DFT results

r²SCAN+U run on CrCoO4 in Cmcm, no. 63 finished: cell volume per atom = 12 Å³ per atom; vs experiment: volume = 11.92 Å³/atom (diffraction)
DFT-r2SCAN run on Al4Ca3Si6 (10-11) surface in P-3m1, no. 164 finished: surface energy = 0.8 J/m2